BaMgO2 in P4/nmm | PBEsol+D3(BJ) | cell volume per atom 14.7 A^3/atom
Ti2PdSb3 in P-4m2 | SCAN | cell volume per atom 19.9 A^3/atom
SrCaZr2O6 in Pmc21 | SevenNet-0 (machine-learned potential) | cell volume per atom 13.8 A^3/atom
PtAl4 in R-3m | HISS | cell volume per atom 15.7 A^3/atom
Al4Pt2GaSi in P-6m2 | HSE06 hybrid DFT | cell volume per atom 15.9 A^3/atom
NaCaYF6 in P3 | mBEEF | cell volume per atom 12.4 A^3/atom
rock-salt PbSe in Fm-3m, -2.4% uniaxial strain along [111] | r2SCAN meta-GGA | cell volume per atom 29.2 A^3/atom; vs experimental value: unstrained PbSe (Fm-3m): volume 28.45 Å³/atom (120 K, diffraction)
LaAg3Zn in Cm | PET-OMat-S (machine-learned potential) | cell volume per atom 21.8 A^3/atom
AsSbSeTe2 in C2/m | HSE06+D3(BJ) | cell volume per atom 26.6 A^3/atom
Sc2NiSb in Amm2 | r²SCAN+rVV10 | cell volume per atom 19.9 A^3/atom
3R-molybdenum(IV) selenide in R3m, +1.2% biaxial strain in the (0001) plane | GFN1-xTB (tight binding) (remark: doubtful: it relaxed to a cell whose proportions differ from the given one's by over 8%) | cell volume per atom 20.6 A^3/atom
TiMo5Pt2 in P-4m2 | DFT (PBEsol) | cell volume per atom 15.2 A^3/atom
K2PtS2 in Cmc21 | DFT (PBEsol) | cell volume per atom 24.3 A^3/atom; vs experimental value: K2PtS2 (Immm): volume 23.82 Å³/atom (diffraction)
B3 aluminium antimonide, -1% uniaxial strain along [111] | DFT-LDA | cell volume per atom 28.3 A^3/atom; vs experimental value: unstrained AlSb (F-43m): volume 28.86 Å³/atom (diffraction)
NbNi2 in Immm | r²SCAN+rVV10 | cell volume per atom 12.7 A^3/atom
Rb2TiCl6 in P-3m1 | DFT (PBEsol) | cell volume per atom 26.6 A^3/atom; vs experimental value: Rb2TiCl6 (Fm-3m): volume 27.13 Å³/atom (diffraction)
scandium monotelluride in P63/mmc | optB86b-vdW | cell volume per atom 25.0 A^3/atom; vs experimental value: volume 24.71 Å³/atom (293 K, diffraction)
K2Pb2O3 in I213 | DFT-LDA | cell volume per atom 19.8 A^3/atom; vs experimental value: volume 21.31 Å³/atom (diffraction)
TiNbRu3Al in Amm2 | HSE12s | cell volume per atom 14.3 A^3/atom
FeCu2Ga4 in I4/mmm | HSE06 hybrid DFT (remark: doubtful: a missing or small moment may come from starting with too little spin, or none) | cell volume per atom 14.1 A^3/atom
NbTiPd2Cu2Al2 in P-4m2 | r2SCAN meta-GGA | cell volume per atom 14.5 A^3/atom
PdPt3S8 in P-3m1 | SCAN+rVV10 | cell volume per atom 18.7 A^3/atom
GeZr2S3Se3 in P3m1, +0.75% biaxial strain in the (10-10) plane | rVV10 | cell volume per atom 23.9 A^3/atom
HfSSe in P3m1, at 4 GPa | HSE06+D3(BJ) | cell volume per atom 20.6 A^3/atom
YScN2 in P3m1 | DFT (PBEsol) | cell volume per atom 12.7 A^3/atom
NbPd2 in C2/m | HSE06 hybrid DFT | cell volume per atom 15.4 A^3/atom
SnHfO3 in R3m, started as R3m | DFT-LDA | cell volume per atom 13.7 A^3/atom
SnHgS2 in P3m1 | MACE-MPA-0 (machine-learned potential) (remark: doubtful: it relaxed to a cell whose proportions differ from the given one's by over 8%) | cell volume per atom 35.5 A^3/atom
InGa3NAs3 in Pm | r2SCAN meta-GGA | cell volume per atom 20.6 A^3/atom
NbReSe2Te2 in P3m1 | vdW-DF | cell volume per atom 26.9 A^3/atom
RaAuSeF in P4/nmm, -0.5% biaxial strain in the (110) plane | PET-MAD-S 1.6 (machine-learned potential) | cell volume per atom 24.2 A^3/atom
RhPt2Mg3 in P4/mmm | MACE-MPA-0 (machine-learned potential) | cell volume per atom 15.5 A^3/atom